## SmSF (P4/nmm)
GW (G0W0@r2SCAN) results
remark: 4f levels left out
calculated min. direct gap: 2.88 eV
Z(VBM): 0.79
renormalisation factor Z at the conduction-band minimum: 0.82
expt.: band gap = 2.53 eV (optical absorption edge)

## C12H26N8O10Pt (P-1)
r2SCAN+rVV10 results
dE_g/dP: -96.7 meV/GPa
calculated change in band gap per unit volumetric strain: 1.46 eV
calculated logarithmic volume derivative of the minimum direct bandgap: 2.18 eV
bulk modulus B: 15.1 GPa